First-principles data

With r2SCAN, we obtain for K2MgCrF7 (Imma, #74) a largest spin moment on one atom of 2.870 μB.

Calculations on TaPt4S10 (C2/m, #12) (-1% (100) biaxial strain) with PBE+D3(BJ) yield an energy relative to the unstrained cell of 1.466 meV/atom and a mean in-plane stress, positive in tension of -1.192 GPa.

Calculations on IrNi3Ge2Si2 (Pm, #6) with PET-OMat-S (machine-learned potential) yield a shear modulus (Hill average) of 63.44 GPa, a Young's modulus (Hill average) of 167.9 GPa, a Poisson's ratio (Hill average) of 0.323, a longitudinal speed of sound in a polycrystal of 5.275 km/s, a transverse speed of sound in a polycrystal of 2.697 km/s and an elastic Debye temperature of 377.3 K.

With PBE, we obtain for Mg5Cd2O7 (I4/mmm, #139) a volume of 11.0 Å³/atom.

With PBEsol, we obtain for ordered Sn0.25Ge0.5Si0.25O2 (P-1, #2) a volume of 9.7 Å³/atom.

With LDA, we obtain for Ba2ZnBiSb (Ima2, #46) a volume of 34.1 Å³/atom.

With PBE, we obtain for Ta2MoCo9 (R3m, #160) (-0.8% (0001) biaxial strain) a density of states within about 0.4 eV of the Fermi level of 0.938 states/eV per atom.

Calculations on ordered HgS0.5Se0.5 (P3m1, #156) (+2.4% (0001) biaxial strain) with PBE+D3(BJ) yield a volume of 28.7 Å³/atom.

When BN (F-43m) is measured, the volume is 5.91 Å³/atom (diffraction). With PW91, we obtain for w-boron nitride a volume of 5.9 Å³/atom.

Calculations on CoAgGe2 (Pmn21, #31) with AM05 (remark: doubtful: it includes the strain energy of another functional's geometry) yield a formation energy of 0.05 eV/atom.

Experimentally, CdTe (F-43m) has a band gap of 1.49 eV (300 K). With GW (G0W0 from PBE), we obtain for cinnabar cadmium telluride (P3121, #152) (remark: doubtful: the step to a band edge, which was taken from another method's bands, may not hold here) a calculated smallest direct gap of 0.755 eV.

With PBE, we obtain for GeSn2 (I-4m2, #119) a density of 5.321 g/cm³, a mean distance to the nearest neighbour of 2.737 Å, a lattice constant a of 4.499 Å, a lattice constant c of 19.12 Å and a mean distance from the Sn site to its 4 nearest neighbours of 2.778 Å.

With HSE06@PBE, we obtain for PtPdF8 (C2) (+1% uniaxial strain along [100], other dimensions held) a calculated smallest direct gap of 2.397 eV.

Calculations on TaMnB4 (R3m, #160) (-2% (0001) biaxial strain) with PBEsol yield a lattice constant a of 2.935 Å, a lattice constant c of 20.29 Å, a density of 9.183 g/cm³, a mean distance to the nearest neighbour of 1.886 Å, a shortest distance from B to its first shell of neighbours of 1.695 Å and a longest distance from B to its first shell of neighbours of 2.033 Å.

With PBEsol, we obtain for VCo2NiSi2 (P21/m, #11) ([001] axis strained uniaxially by -0.5%) a density of states within about 0.4 eV of the Fermi level of 0.872 states/eV per atom, an energy relative to the unstrained cell of 0.225 meV/atom and a uniaxial stress, positive in tension of -1.193 GPa.

Calculations on YMo4N5 (P4/mmm) (+3% uniaxial strain along [001]) with PBEsol yield a mean transverse strain of -1.179 %.